DFT results

ordered Al0.75Ga0.25O (space group C2, monoclinic) / r2SCAN+D3(BJ)-ATM / harmonic average of the effective mass of holes over crystal directions: 1.117 m₀ / maximum phonon frequency at Γ (simulation cell): 737.4 cm^-1 / mixing energy relative to GaO and AlO in the Immm structure: -32.05 meV/atom
B2 N1 P1 (space group R3m, rhombohedral) / r²SCAN / calculated density: 3.158 g/cm^3 / average nearest-neighbor distance: 1.688 Å / lattice parameter along the a axis: 2.915 Å / c: 28.54 Å / avg. 1NN shell distance (B site): 1.773 Å
SrC2 (space group C2/m) / DD-r2SCANH / calculated direct band gap: 5.036 eV
Ca6Sn2O (space group Fm-3m) / PBEsol (remark: without LO-TO splitting) / maximum zone-center phonon frequency (no LO-TO splitting): 317 cm^-1
O4 S3 Se1 Te4 (space group Cm, monoclinic) / r²SCAN (remark: doubtful: it includes the strain energy of another functional's geometry) / E_form: -0.48 eV atom⁻¹
C1 N1 Nb2 Ta2 (space group Pm, monoclinic) / BLYP / atomic volume: 14.5 Å³ per atom
C2 P2 Ti3 V1 (space group P3m1, trigonal) / LDA / density of electronic states g(E) within roughly 0.2 eV on either side of the Fermi level: 0.522 states/eV per atom
ordered Cd0.75Hg0.25SbAs (space group R3m, rhombohedral), (0001) biaxial strain, ε = +3% / r²SCAN (remark: without LO-TO splitting) / maximum zone-center phonon frequency (no LO-TO splitting): 167 cm^-1
CsS (space group Immm) / HSE06 / calculated density: 3.157 g/cm^3 / average nearest-neighbor distance: 2.798 Å / lattice parameter along the a axis: 5.237 Å / b lattice parameter: 7.353 Å / c: 9.013 Å / mean bond length between the Cs site and its 6 nearest neighbours: 3.527 Å; vs experiment: density = 3.83 g/cm³, a = 5.232, b = 6.992, c = 9.615 Å (on the paper's own axes)
Co1 Ir1 Mo2 Ru2 Si6 (space group Fmm2, orthorhombic), +1.2% shear deformation between [010] and [001] / optB86b-vdW / density of electronic states g(E) within roughly 0.4 eV on either side of the Fermi level: 0.450 states/eV per atom
Al1 Y2 Zn1 (space group Amm2, orthorhombic) / r²SCAN / E_form: -0.42 eV atom⁻¹
Co5 Ga1 Mo1 Rh1 (space group Pmmm, orthorhombic) / SevenNet-l3i5 (machine-learned potential) / E_form: -0.12 eV atom⁻¹